Sc2CF2 MXene (#164)
functional: DFT (PBE)
net magnetic moment: 0.00 μB/atom

RhAsTe (#61)
functional: r2SCAN+rVV10
net magnetic moment: 0.00 μB/atom

GdIr (Pm-3m)
functional: r2SCAN meta-GGA
net magnetic moment: 3.44 μB/atom

Tl4(OCN)Cl3 (#8)
functional: r2SCAN meta-GGA
net magnetic moment: 0.00 μB/atom

HgBeCrF4 (P42/mmc)
functional: r2SCAN+rVV10
net magnetic moment: 0.00 μB/atom

Ag2FeCl4 (#121)
functional: r2SCAN+U+rVV10
net magnetic moment: 0.00 μB/atom

hafnium(IV) nitride (Hf3N4) (#8)
functional: DFT (PBE)
net magnetic moment: 0.00 μB/atom

H3PO2 (P21)
functional: r2SCAN+D4
net magnetic moment: 0.00 μB/atom

lead selenite (PbSeO3) (#62)
functional: DFT (PBE)
net magnetic moment: 0.00 μB/atom

MoMnP (#11)
functional: r2SCAN meta-GGA
net magnetic moment: 0.00 μB/atom

yttrium borate (YBO3) (#19)
functional: r2SCAN meta-GGA
net magnetic moment: 0.00 μB/atom

CdInAlTe4 (#7)
functional: r2SCAN meta-GGA
net magnetic moment: 0.00 μB/atom

Na2Zn2AsP (P4mm)
functional: r2SCANh
net magnetic moment: 0.00 μB/atom

1T-CrTe2 (P-3m1)
functional: r2SCAN meta-GGA
remark: the magnetic order is undecided
net magnetic moment: 0.86 μB/atom
measured: saturation moment per atom = 0.5667 μB

KAg2FeV2O8 (#164)
functional: r2SCAN+rVV10
net magnetic moment: 0.00 μB/atom

LaGd2O3Cl3 (#59)
functional: DFT (PBE)
net magnetic moment: 0.00 μB/atom

CsMnCrBr6 (#194)
functional: r2SCAN meta-GGA
net magnetic moment: 0.89 μB/atom

Rh2RuO6 (#136)
functional: DFT (PBEsol)
net magnetic moment: 0.00 μB/atom

CoFe5O8 (#13)
functional: r2SCAN+U
net magnetic moment: 0.50 μB/atom

double perovskite Sr2MnMoO6 (#14)
functional: r2SCAN meta-GGA
net magnetic moment: 0.00 μB/atom

LiCd2AlS4 (#121)
functional: HSE06 hybrid DFT
net magnetic moment: 0.00 μB/atom

Y2Fe9Al8 (R-3m)
functional: r2SCAN meta-GGA
net magnetic moment: 1.02 μB/atom

sodium metaborate (NaBO2) (#36)
functional: r2SCAN+rVV10
net magnetic moment: 0.00 μB/atom

ScGa (#123)
functional: BEEF-vdW
net magnetic moment: 0.00 μB/atom

Sc2Bi (#139)
functional: r2SCAN meta-GGA
net magnetic moment: 0.56 μB/atom

KFeTe2 (#119)
functional: r2SCAN meta-GGA
net magnetic moment: 0.00 μB/atom

Pd3Sn7Sb2 (#164)
functional: r2SCAN meta-GGA
net magnetic moment: 0.00 μB/atom

tantalum arsenide (TaAs) (#109)
functional: r2SCAN meta-GGA
net magnetic moment: 0.00 μB/atom

Ba2InTaO6 (Fm-3m)
functional: r2SCAN+U
net magnetic moment: 0.00 μB/atom

RbKBa2F6 (P21/m)
functional: r2SCAN meta-GGA
net magnetic moment: 0.00 μB/atom

Li4CoO2F3 (#166)
functional: r2SCAN+rVV10
net magnetic moment: 0.00 μB/atom

CsLi5S3 (P4/mmm)
functional: r2SCAN meta-GGA
net magnetic moment: 0.00 μB/atom